At the PBEsol level, AlBiO3 (C2/m) (+1% biaxial strain in the (001) plane) shows an energy relative to the unstrained cell of 1.264 meV/atom and a mean in-plane stress, positive in tension of 1.686 GPa.
According to LDA, tetragonal CdY2Ag (P4/mmm, tetragonal) has a lowest optical phonon at the zone centre (negative if imaginary) of 77.08 cm⁻¹.
According to PBEsol, trigonal LiInTe2 (P-3m1, trigonal) (P = 2 GPa) (remark: without LO-TO splitting) has a highest zone-center phonon of 282 cm⁻¹.
At the PBEsol on HSE06 bands + spin-orbit coupling level, trigonal InGaP2 (P3m1, trigonal) (P = 0.5 GPa) shows an electron mobility at 300 K (mean over directions) of 2226 cm²/(V s), an electron mobility at 300 K (in the basal plane) of 2460 cm²/(V s), an electron mobility at 300 K (along c) of 1758 cm²/(V s), a hole mobility at 300 K (mean over directions) of 180.4 cm²/(V s), a hole mobility at 300 K (in the basal plane) of 213.6 cm²/(V s) and a hole mobility at 300 K (along c) of 114.0 cm²/(V s). Experiment gives Ga0.5In0.5P (alloy, F-43m) an electron mobility of 3000 cm²/(V s) (2e+15 carriers per cm³, 300 K, n-type, undoped) and a hole mobility of 40 cm²/(V s) (1e+18 carriers per cm³, 300 K, p-type, Zn-doped).
According to r2SCAN, monoclinic B4N3P (Cm, monoclinic) ((001)-plane biaxial strain: -0.5%) has a computed smallest direct gap of 1.225 eV.
According to PET-OMAD-S (machine-learned potential), tetragonal WTa2Al (P42/mmc, tetragonal) (remark: without LO-TO splitting) has a highest zone-center phonon of 317 cm⁻¹.
At the PET-OMat-S (machine-learned potential) level, tetragonal TaMnRu2 (P4/mmm, tetragonal) shows a volume of 14.8 Å³ per atom.
At the r2SCAN+rVV10 level, monoclinic MoSnS2Se2 (Pm, monoclinic) shows a lowest optical phonon at the zone centre (negative if imaginary) of 72.59 cm⁻¹.
According to LDA, CaPtSn (P4/nmm) has a formation energy of -0.81 eV per atom.
According to ωB97X, Cs2AuI (Fm-3m) has a computed band gap of 7.38 eV.
At the PET-OMAD-S (machine-learned potential) level, tetragonal Cu2HgTiTe4 (I-42m, tetragonal) shows a volume of 28.3 Å³ per atom.
According to HSE12s, tetragonal Ni2AuGa (P4/mmm, tetragonal) ((001)-plane biaxial strain: -2.4%) has a lowest optical phonon at the zone centre (negative if imaginary) of 85.63 cm⁻¹.
According to HSE06, InBiO4 (Cmmm) (+1.5% biaxial strain in the (001) plane) has a computed band gap of 0.90 eV.
According to rVV10, trigonal Zr2S2SeTe (P3m1, trigonal) has a bulk modulus of 35 GPa.
According to AM05, Ti3In2Al (P4/mmm) has a formation energy of -0.28 eV per atom.
At the r2SCAN+D4 level, orthorhombic MgGa2O4 (Cmcm, orthorhombic) shows a static dielectric constant of 26.4. Experimentally, MgGa2O4 (alloy, Fd-3m) has a static permittivity of 9.4 (microwave Hakki-Coleman resonator).
According to PBEsol, monoclinic Mg2AgZn2Hg (C2/m, monoclinic) (remark: without LO-TO splitting) has a highest zone-center phonon of 257 cm⁻¹.
According to r2SCAN, rhombohedral Pb2ZnSnTe4 (R-3m, rhombohedral) (cell parameters taken from Pb2CdSnTe4) has a mean distance to the nearest neighbour of 3.147 Å and a mean distance from the Zn site to its 6 nearest neighbours of 3.013 Å.
According to PBEsol, tetragonal V2Al (I4/mmm, tetragonal) has a volume of 13.8 Å³ per atom.
At the PBEsol level, trigonal Y2HfN3 (P-3m1, trigonal) shows a formation energy of -1.90 eV per atom.
At the r2SCAN+SOC level, tetragonal Y2HfIn3 (P4/mmm, tetragonal) shows a formation energy of -0.46 eV per atom.
According to PBEsol, trigonal Mo4AsP7 (P3m1, trigonal) has a formation energy of -0.51 eV per atom.
According to HSE06, tetragonal Cs2K2OAt2 (I4/mmm, tetragonal) has a highest zone-centre vibration of the computed cell of 266.4 cm⁻¹.
At the r2SCAN+rVV10 level, TiHfTaGe6 (P2) (at 4.5 GPa) shows a density of states within about 0.2 eV of the Fermi level of 0.274 states/eV per atom.
According to PBEsol, cubic YIr4In (F-43m, cubic) has a lowest optical phonon at the zone centre (negative if imaginary) of -59.08 cm⁻¹.
At the SCAN level, trigonal TaTi5C6 (P-3m1, trigonal) shows a density of states within about 0.4 eV of the Fermi level of 0.197 states/eV per atom.
According to rSCAN, tetragonal Cd4S2SeTe (I-4, tetragonal) has an electron effective mass of 0.11 electron masses.
According to DD-RSH-CAM, orthorhombic AlGaPSb (Pmc21, orthorhombic) has a computed band gap of 0.95 eV.
At the HSE06 level, delafossite CuAlO2 (R-3m, rhombohedral) (ε = +1.6% along [11-20], all other strain components zero) shows a computed band gap of 3.44 eV.
At the CHGNet 0.3.0 (machine-learned potential) level, magnetite (Fe3O4) (Fd-3m, cubic) (P = 5 GPa) (remark: without LO-TO splitting) shows a highest zone-center phonon of 503 cm⁻¹. As measured, Fe3O4 (cubic spinel (above Verwey transition), Fd-3m) at ambient pressure has a highest zone-centre phonon of 670 cm⁻¹ (single crystal, 150 K, polarized Raman scattering).
At the r2SCAN level, tetragonal Y2LuCrO (P4/mmm, tetragonal) (P = 15 GPa) shows a lowest optical phonon at the zone centre (negative if imaginary) of 106.5 cm⁻¹.
According to r2SCAN, tetragonal FeAgO4 (I-4, tetragonal) has a density of states within about 0.2 eV of the Fermi level of 0.348 states/eV per atom, a spin polarisation near the Fermi level of 62.03 %, a shear modulus (Hill average) of 17.03 GPa, a Young's modulus (Hill average) of 41.87 GPa, an elastic constant C11 of 81.97 GPa and an elastic constant C12 of -14.01 GPa.